Computed values

Task: estimate the DFT-PBEsol result for K1 La1 O6 Sn2 (space group I-42m, no. 121) ((001)-plane biaxial strain: -1.5%).
Answer: cell volume per atom 13.0 Å3/atom

Q: What does DFT (LDA) give for Br2 H2 K2 Sr1 (space group P4/mmm, no. 123)?
A: The calculated E_gap is 2.61 eV.

Task: estimate the DFT-PBE result for Ni5 Pt1 (space group P2/m, no. 10).
Answer: cell volume per atom 11.8 Å3/atom

Q: What does DFT (r2SCAN) give for Au4 Y3 (space group R-3, no. 148)?
A: The E_form is -0.95 eV per atom.

Task: estimate the DFT-PBE result for Ge1 Pd1 Pt1 Si1 (space group Pm, no. 6) ((100)-plane biaxial strain: -3%).
Answer: distance from silicon to the furthest atom in its first coordination sphere 2.978 Å and out-of-plane strain normal to (100) 3.434 %

Task: estimate the DFT (r2SCAN) result for Na1 Sb1 Se2 (space group R-3m, no. 166) (using the NaAsSe2 cell parameters).
Answer: B0 66 GPa

Q: What does optB88-vdW give for Mo2 Nb1 Si8 Ti1 (space group Pm, no. 6) (remark: doubtful: it includes the strain energy of another functional's geometry)?
A: The E_form is -0.17 eV per atom.

Task: estimate the DFT-PBE result for IrCuAl2 (space group P3m1).
Answer: calculated E_gap 0.00 eV

Q: What does PET-OMat-S (machine-learned potential) give for ScNbC2 (space group R-3m) (-3% biaxial strain in the (11-20) plane)?
A: The cell volume per atom is 11.4 Å3/atom.

Q: What does PET-MAD-S 1.6 (machine-learned potential) give for C2 W1 Zr1 (space group Pmm2, no. 25)?
A: The E_form is -0.25 eV per atom.

Q: What does DFT-PBEsol give for C2 Ga1 Nb1 (space group P63mc, no. 186)?
A: The E_form is 0.35 eV per atom.

Task: estimate the DFT-PBEsol result for Li4NCl (space group R-3m) (-2% biaxial strain in the (0001) plane).
Answer: static dielectric constant 9.0

Q: What does HSE06@PBE give for InAl3N4 (space group P3m1) (-1.5% biaxial strain in the (0001) plane, other dimensions held)?
A: The calculated minimum direct band gap is 2.571 eV.

Task: estimate the PET-MAD-S 1.6 (machine-learned potential) result for InYAl4N6 (space group P3m1).
Answer: lowest Γ-point phonon frequency excluding acoustic modes (imaginary reported as negative) 41.81 cm⁻¹

Task: estimate the DFT (LDA) result for Ba1 O6 Sr1 Zr2 (space group Amm2, no. 38) (-1.2% uniaxial deformation along [001]).
Answer: calculated E_gap 3.09 eV

Q: What does GFN1-xTB (tight binding) give for Mo2 S5 Se3 W2 (space group P3m1, no. 156) (ε_biax = +3.6% in the (0001) plane, all other strains zero) (remark: doubtful: it relaxed to a cell whose proportions differ from the given one's by over 8%)?
A: The lowest Γ-point phonon frequency excluding acoustic modes (imaginary reported as negative) is 10.54 cm⁻¹.

Task: estimate the PET-OMAD-S (machine-learned potential) result for rhombohedral perovskite potassium niobate (-2.4% uniaxial deformation along [11-20]).
Answer: lowest Γ-point phonon frequency excluding acoustic modes (imaginary reported as negative) -33.84 cm⁻¹

Q: What does DFT-PBEsol give for Zn2SSe (space group P-4m2)?
A: The E_form is -0.74 eV per atom.

Q: What does DFT (LDA) give for hafnium disulfide (HfS2) (space group P21/c, no. 14)?
A: The energy per atom referenced to the P42/nmc structure is -190.1 meV per atom.

Task: estimate the EAM (force field) result for Ag1 Cu1 Pt1 Ta1 (space group Pmmm, no. 47).
Answer: modulus of rigidity (Hill average) 37.75 GPa, Young's modulus E in the Hill approximation 105.0 GPa, polycrystalline Poisson's ratio ν (Hill average) 0.391, longitudinal wave velocity of the polycrystalline aggregate 3.805 km s⁻¹, polycrystalline shear wave velocity 1.613 km s⁻¹ and θD from the mean sound velocity 217.0 K

Q: What does EAM (force field) give for Au1 Co2 Fe1 Ni4 (space group Pmm2, no. 25) ((100)-plane biaxial strain: +2%)?
A: The cell volume per atom is 11.9 Å3/atom.

Q: What does r²SCANh give for Cl4 Co1 Li2 (space group Cmmm, no. 65) (+0.5% uniaxial deformation along [010])?
A: The maximum local spin moment is 2.665 μB.
Measurements on unstrained Cl4 Co1 Li2 (Cmmm) find an ordered moment of 2.1 μB (for Co, 1.5 K, zero-field neutron powder diffraction).

Q: What does DFT-PBE give for zinc-blende InP (space group F-43m) (+1.2% biaxial strain in the (001) plane)?
A: The calculated minimum direct band gap is 0.525 eV.
In the lab, unstrained InP (sphalerite, F-43m) shows a band gap of 1.35 eV (at Γ).

Task: estimate the PW91 result for Li1 Mn2 O3 (space group C2/c, no. 15) ((100)-plane biaxial strain: +3%) (remark: not the ground state).
Answer: magnetic moment 1.45 Bohr magnetons per atom

Q: What does r²SCAN+rVV10 give for Ga3 N2 Sb1 (space group P3m1, no. 156) ((0001)-plane biaxial strain: +2.25%)?
A: The lattice constant a is 3.229 Å, the c is 11.31 Å, the density is 5.836 g/cm³, the ⟨dNN⟩ is 2.088 Å, the min. N–1NN distance is 1.947 Å and the distance from nitrogen to the furthest atom in its first coordination sphere is 1.989 Å.

Q: What does SevenNet-l3i5 (machine-learned potential) give for Ge1 Ni3 Pt1 Si3 (space group Pm, no. 6)?
A: The modulus of rigidity (Hill average) is 46.24 GPa and the Young's modulus E in the Hill approximation is 126.1 GPa.

Task: estimate the DFT-PBE result for Ge1 Pb2 Sn2 (space group R3m, no. 160).
Answer: E_form 0.16 eV per atom

Q: What does PET-OMAD-S (machine-learned potential) give for Ga6AsSb5 (space group Cm)?
A: The B0 is 50 GPa.

Task: estimate the DFT-PBE result for LiAsF6 (space group R-3) (+3% biaxial strain in the (10-10) plane, other dimensions held).
Answer: calculated minimum direct band gap 4.888 eV

Task: estimate the DFT-PBEsol result for Al1 N3 Sc2 (space group C2/c, no. 15).
Answer: harmonic average of the effective mass of holes over crystal directions 0.400 m₀

Task: estimate the DFT (r2SCAN) result for LiLaAu4Ge4 (space group P4mm).
Answer: electronic density of states near the Fermi level (within about 0.2 eV) 0.387 states/eV per atom

Q: What does DFT (LDA) give for Li1 O2 Rb3 (space group Pn-3m, no. 224)?
A: The electron band mass is 0.38 m₀.